Q: What does GGA-PBEsol give for Co2Pd2GeSi3 (Pm)?
A: The ρ_calc is 7.661 g/cm3, the avg. NN distance r_NN is 2.311 Å, the lattice parameter a is 5.359 Å, the cell length b is 3.257 Å, the cell length c is 6.056 Å and the conventional unit-cell parameter β is 90.38 deg.

Q: What does GGA-PBE give for CdZnS2 (P-4m2)?
A: The ρ_calc is 4.378 g/cm3, the avg. NN distance r_NN is 2.421 Å, the lattice parameter a is 3.997 Å, the cell length c is 5.744 Å and the average bond length from S to its 4 closest atoms is 2.464 Å.

Q: What does GGA-PBE give for HfZrCN (P-6m2) (2 + 2 superlattice)?
A: The ρ_calc is 9.891 g/cm3, the avg. NN distance r_NN is 2.289 Å, the lattice parameter a is 3.223 Å, the cell length c is 11.04 Å, the average bond length from N to its 6 closest atoms is 2.330 Å and the average bond length from C to its 6 closest atoms is 2.304 Å.

Q: What does PBE+D3(BJ) give for CdI2-type HfS2?
A: The ρ_calc is 6.243 g/cm3, the avg. NN distance r_NN is 2.536 Å, the lattice parameter a is 3.598 Å, the cell length c is 5.755 Å and the average bond length from Hf to its 6 closest atoms is 2.536 Å.
Experimentally, it has a density of 6.18 g/cm³ (pycnometry) and a = 3.625, c = 5.846 Å (CdI2 type).

Q: What does GGA-PBE give for IrPtCo2Si4 (Pm) (1/1 SL)?
A: The ρ_calc is 9.653 g/cm3, the avg. NN distance r_NN is 2.312 Å, the lattice parameter a is 5.368 Å, the cell length b is 3.268 Å, the cell length c is 6.055 Å and the conventional unit-cell parameter β is 90.23 deg.

Task: estimate the GGA-PBEsol result for Ru4CuNi (P-3m1) (2/2 SL).
Answer: ρ_calc 11.40 g/cm3, avg. NN distance r_NN 2.591 Å, lattice parameter a 2.642 Å, cell length c 25.38 Å, average bond length from Ni to its 12 closest atoms 2.618 Å and average bond length from Cu to its 12 closest atoms 2.646 Å

Q: What does GGA-PBE give for hexagonal MnNiGe (P63/mmc)?
A: The ρ_calc is 8.159 g/cm3, the avg. NN distance r_NN is 2.447 Å, the lattice parameter a is 4.079 Å, the cell length c is 5.262 Å and the average bond length from Mn to its 14 closest atoms is 2.688 Å.
Experiment gives it a = 4.06 Å (NiAs type).

Q: What does GGA-PBE give for CoRh (P4/nmm) (2/2 SL)?
A: The ρ_calc is 10.67 g/cm3, the avg. NN distance r_NN is 2.533 Å, the lattice parameter a is 2.653 Å, the cell length c is 7.157 Å, the average bond length from Co to its 12 closest atoms is 2.573 Å and the average bond length from Rh to its 12 closest atoms is 2.655 Å.

Q: What does GGA-PBEsol give for ZrNbTi2Ge4 (P2/m) (2/2 SL)?
A: The ρ_calc is 7.082 g/cm3, the avg. NN distance r_NN is 2.637 Å, the lattice parameter a is 4.798 Å, the cell length b is 3.753 Å, the cell length c is 14.89 Å and the conventional unit-cell parameter β is 93.85 deg.

Task: estimate the rev-vdW-DF2 result for Sn4SSe3 (Pm).
Answer: ρ_calc 5.804 g/cm3, avg. NN distance r_NN 2.740 Å, lattice parameter a 4.426 Å, cell length b 4.158 Å, cell length c 11.57 Å and conventional unit-cell parameter β 90.05 deg

Task: estimate the GGA-PBEsol result for Sn2S2SeTe (Pm).
Answer: ρ_calc 5.484 g/cm3, avg. NN distance r_NN 2.670 Å, cell length b 3.754 Å, cell length c 6.606 Å, conventional unit-cell parameter β 90.04 deg and average bond length from Sn to its 6 closest atoms 2.706 Å

Q: What does GGA-PBEsol give for Ti2AlC MAX phase (P63/mmc)?
A: The ρ_calc is 4.104 g/cm3, the avg. NN distance r_NN is 2.285 Å, the lattice parameter a is 3.038 Å, the cell length c is 13.64 Å and the average bond length from Al to its 12 closest atoms is 2.954 Å.
Experimentally, it has a density of 4.11 g/cm³ (theoretical density from lattice parameters) and a = 3.04, c = 13.6 Å (powder, XRD).